At the PBEsol level, KLaSTe [R3m] shows a V/N of 33 Å³/atom.

According to HSE06, Cu₂SnZr [P6₃/mmc, No. 194] has a computed bandgap of 0.0 eV.

At the PBEsol level, CaGeRhSi₂ [I4mm, No. 107] shows a min. optical phonon freq. at Γ (imag. as negative) of 114.9 cm-1, a basal-plane ρe-ph at 300 K of 37.77 uOhm cm, a phonon-induced electrical resistivity in the c direction at 300 K of 32.53 uOhm cm, an electron-phonon coupling strength λ of 0.597 and an average distance an electron travels between collisions at 300 K of 5.106 nm.

At the B3LYP level, LiPbPtY [F4̄3m, No. 216] shows a computed bandgap of 1.1 eV.

According to r2SCAN, GaAl3As4 [P-43m] has a lattice parameter along the a axis of 5.675 Å, a crystallographic density Dx of 4.093 g cm⁻³, an average nearest-neighbor distance of 2.456 Å, a shortest Ga–neighbor distance in the first coordination shell of 2.462 Å and a maximum distance from Ga to its first-shell neighbors of 2.462 Å.

According to PBEsol, AlIrOsZr [F4̄3m, No. 216] has a stiffness matrix element C44 of 122.2 GPa, a Poisson's ratio (Voigt–Reuss–Hill average) of 0.284, a speed of sound (longitudinal, polycrystalline) of 5.434 km s⁻¹, an aggregate shear-wave velocity VS of 2.986 km s⁻¹ and a Debye characteristic temperature from elastic data of 398.0 K.

According to r2SCAN, AgAl₆ [C2/m, No. 12] (on the lattice of CuAl6) has an average nearest-neighbor distance of 2.749 Å and an Ag-site bond length averaged over the 12 nearest neighbours of 2.787 Å.

According to SevenNet-0 (machine-learned potential), AlO₂PS₂ [P1, No. 1] has a ΔHf of -1.5 eV per atom.

At the PBEsol level, SrSnTe2 [Cm] shows an average electron effective mass of 0.18 m0.

At the PBEsol level, Al₇Rh [P4/mmm, No. 123] shows a bulk modulus B0 of 109 GPa.

At the r2SCAN level, GdGeO [C2/m, No. 12] shows a V/N of 18 Å³/atom.

According to r2SCAN, Al₂InP₃ [Imm2, No. 44] has a maximum distance from Al to its first-shell neighbors of 2.385 Å.

At the r2SCAN level, Nb₄Rh₄SbSn₃ [P4̄3m, No. 215] shows a computed bandgap of 0.0 eV.

At the r2SCAN level, AlBaGaSe₄ [Ama2, No. 40] (+3% uniaxial strain along [001]) shows a strain energy of 5.992 meV/atom and a uniaxial stress σ (positive in tension) of 2.208 GPa.

According to PBEsol, MgZrF6 [Fm-3m] has a static εr of 6.

According to r2SCAN, SeTi₂ [P6₃/mmc, No. 194] (on the lattice of Hf2Se) has an average nearest-neighbor distance of 2.756 Å and a Ti-site bond length averaged over the 6 nearest neighbours of 2.892 Å.

According to r2SCAN, InIrMn₂ [F4̄3m, No. 216] (remark: not the ground state) has a DOS within ~0.2 eV of EF of 0.283 states/eV per atom, a ⟨vF⟩ of 6.329 10⁵ m/s, a spin polarisation in the vicinity of the Fermi level of 42.33 % and a highest spin moment of any atom of 4.101 μ_B.

According to HSE06, TiW3 [Cmcm] has a computed bandgap of 0.0 eV.

At the PBEsol level, gallium nitride (GaN) (-1.2% uniaxial strain along [11-20]) shows a strain energy of 1.523 meV/atom and a uniaxial stress σ (positive in tension) of -3.512 GPa.

At the PBEsol level, Al₂NiPtTi₂ [P6̄m2, No. 187] (remark: without LO-TO splitting) shows a top zone-centre optical mode of 362 cm-1.

According to HSE06+D3(BJ), Mo₃Se₇TaTe [P3m1, No. 156] (remark: without LO-TO splitting) has a top zone-centre optical mode of 368 cm-1.

Measurements on Li2PtO3 (C2/m) find a band gap of 2.3 eV (UV-visible reflectance). According to HLE16, Li2PtO3 [C2/m] has a computed smallest valence-to-conduction band gap at the same k-point of 2.097 eV.

According to LDA, AgTiZr [I4mm, No. 107] has a computed bandgap of 0.0 eV.

As measured, CdSe (P63mc) has a static permittivity of 10 (300 K). At the PBEsol level, cadmium selenide (CdSe) [P4₂/mnm, No. 136] (remark: doubtful) shows a static εr of 10.

At the PBEsol level, BiSbGeO5 [Cm] shows a bulk modulus B0 of 62 GPa.

In experiments on unstrained MnO (Fm-3m), the volume is 10.99 Å³/atom (diffraction). According to HSE06, manganese(II) oxide (MnO) [Cmc2₁, No. 36] (-3% biaxial strain in the (001) plane) has a V/N of 13 Å³/atom.

At the HSE06 level, ordered Hf₀.₅Ti₀.₅Ge [P2/m, No. 10] (remark: without LO-TO splitting) shows a top zone-centre optical mode of 276 cm-1.

At the HSE06 level, Ag₂KPS₄ [I4̄2m, No. 121] shows a ΔHf of -0.6 eV per atom.

According to LDA, Au2Ni2AsP [P4mm] has a DOS within ~0.2 eV of EF of 0.586 states/eV per atom.

According to HSE06, CdCu₂SSeSiTe₂ [Cm, No. 8] has a shortest Cd–neighbor distance in the first coordination shell of 2.658 Å and a maximum distance from Cd to its first-shell neighbors of 2.788 Å.

According to HSE06, ZrScInAl [I4/mmm] has a ΔHf of -0.5 eV per atom.

According to HSE06, Mo₂Ti₃ [R3̄m, No. 166] (-1% biaxial strain in the (0001) plane) has a V/N of 16 Å³/atom.